CdZn2S3 (Cc, monoclinic), at 8 GPa
functional: Stillinger-Weber (force field)
average volume per atom: 19.7 Å3/atom

Ba2La4S7O (R3m, rhombohedral)
functional: PBEsol
hole effective mass (harmonic mean over directions): 1.429 m₀
highest zone-center phonon frequency of the computed cell: 307.4 cm^-1
formation energy referenced to the Fd-3m phases of BaLa2O4 and BaLa2S4: 21.95 meV atom⁻¹

Rb2PdF2Br2 (Pmm2, orthorhombic), on the lattice of Rb2PdF2Cl2
functional: DD-RSH-CAM
calculated smallest direct gap: 5.116 eV

Na2ZnSnSe3S (Cm, monoclinic)
functional: PBEsol
Hill-averaged shear modulus G_H: 5.76 GPa
Young's modulus (Voigt–Reuss–Hill average): 16.37 GPa
highest zone-center phonon frequency of the computed cell: 313.6 cm^-1
formation energy referenced to the I-42m phases of Na2ZnSnS4 and Na2ZnSnSe4: 1.719 meV atom⁻¹
ν_VRH: 0.420
v_L (polycrystal): 3.319 km/s

Lu3ScHf2C4 (C2, monoclinic)
functional: r2SCAN
theoretical density: 9.878 g cm⁻³
mean nearest-neighbor separation: 2.326 angstrom
unit-cell edge length a: 5.875 angstrom
unit-cell parameter b: 10.16 angstrom
lattice parameter c: 5.875 angstrom
angle between the a and c axes of the conventional cell: 110.9 °

TiRuNiZn (Pmmm, orthorhombic)
functional: PET-OMat-S (machine-learned potential)
E_form: -0.43 eV per atom

NbCrCo (Imma, orthorhombic), at 6 GPa
functional: r2SCAN
average volume per atom: 12.7 Å3/atom

A15 Mo3Ir
functional: HSEsol
calculated energy band gap: 0.00 eV
measured: band gap 0 eV (a metal, no gap)

In3Ga2P3As2 (Imm2, orthorhombic)
functional: PBEsol
average volume per atom: 24.2 Å3/atom

NbW4Mo (C2/m), at 4 GPa
functional: HSE06
lowest optical-branch frequency at the BZ center (negative for an imaginary mode): 159.5 cm^-1

Au4Zn2Al (I4/mmm, tetragonal)
functional: PBEsol
E_form: -0.23 eV per atom

AlBN2 (Pm)
functional: r²SCAN+rVV10
remark: without LO-TO splitting
highest optical phonon frequency at Γ: 1424 cm^-1

HfTiSi (Fmmm, orthorhombic)
functional: SOGGA
average volume per atom: 16.6 Å3/atom

Pd8Ga (I4/mmm, tetragonal)
functional: HSE06
average volume per atom: 14.8 Å3/atom

W3Rh (Pm-3n, cubic)
functional: AM05
density of states N(E) averaged over approximately E_F ± 0.2 eV: 1.088 states/eV per atom

Co4HfGa3 (Im-3m)
functional: MACE-MPA-0 (machine-learned potential)
v_t (polycrystal): 2.622 km/s
Debye temperature from elastic constants: 373.3 K

SrAgZnGa (R3m, rhombohedral)
functional: HSE06
density of states N(E) averaged over approximately E_F ± 0.2 eV: 0.420 states/eV per atom
Fermi-surface average of v_F: 6.534 10⁵ m/s

P2S3 (P21/c)
functional: rVV10
calculated energy band gap: 2.10 eV

CsNaLiSb (R3m)
functional: PET-OMAD-S+D3(BJ) (machine-learned potential)
average volume per atom: 33.7 Å3/atom

YAu2Al (Fm-3m, cubic)
functional: LDA
density of states N(E) averaged over approximately E_F ± 0.2 eV: 0.412 states/eV per atom
Fermi-surface average of v_F: 7.947 10⁵ m/s

GaBAs2 (P-4m2), at 12 GPa
functional: PBE0-1/3
calculated smallest direct gap: 2.420 eV

In2Ga2P3As (Cmm2, orthorhombic)
functional: PBEsol
Hill-averaged shear modulus G_H: 38.54 GPa
Young's modulus (Voigt–Reuss–Hill average): 97.97 GPa
ν_VRH: 0.271
H_V (empirical estimate): 5.819 GPa
v_L (polycrystal): 5.062 km/s

AgMn2AlO4 (I-42m)
functional: PET-OMat-S (machine-learned potential)
remark: not the ground state
bulk modulus: 109 GPa

Ag2CdGeSe3Te (Cm, monoclinic), -0.8% biaxial strain in the (010) plane
functional: LDA
E(ε) − E(0): 0.859 meV atom⁻¹
average in-plane stress (tensile positive): -0.631 GPa

InGa2AsBi2 (I-4m2, tetragonal)
functional: WC
remark: doubtful: it includes the strain energy of another functional's geometry
E_form: -0.01 eV per atom

RbLi2BiBr3Cl3 (P1, triclinic), +1% biaxial strain in the (100) plane, other dimensions held
functional: PBEsol
static dielectric constant: 9.4

SrCaZr2O6 (Pmc21, orthorhombic)
functional: PBEsol
lowest optical-branch frequency at the BZ center (negative for an imaginary mode): 99.24 cm^-1
orientationally averaged electronic relative permittivity ε_r,∞: 4.677
long-wavelength refractive index n_∞ averaged over polarisation directions: 2.163

Sr3Ag2Mg2P4 (P-3m1, trigonal)
functional: LDA
E_form: -0.92 eV per atom

HfMoNiSi2 (I-4m2, tetragonal), on the lattice of HfCoNiSi2
functional: rVV10
density of states N(E) averaged over approximately E_F ± 0.2 eV: 0.707 states/eV per atom

Ba2SrRuSe6 (R-3, rhombohedral)
functional: HSE06
remark: doubtful
E_form: -1.17 eV per atom

β-Ge3N4 (P63/m), at 15 GPa
functional: LDA
orientationally averaged electronic relative permittivity ε_r,∞: 4.744
long-wavelength refractive index n_∞ averaged over polarisation directions: 2.178
birefringence Δn (n_e − n_o): 0.030
measured: Ge3N4 (Fd-3m) at ambient pressure: refractive index 2.4 (Brillouin scattering combined with laser ultrasonics)

Hf4ZnSnO2 (P-6m2, hexagonal)
functional: PBEsol
density of states N(E) averaged over approximately E_F ± 0.2 eV: 0.594 states/eV per atom
Hill-averaged shear modulus G_H: 49.75 GPa
Young's modulus (Voigt–Reuss–Hill average): 133.9 GPa
elastic tensor component C11: 201.9 GPa
elastic tensor component C12: 83.66 GPa
elastic tensor component C13: 134.0 GPa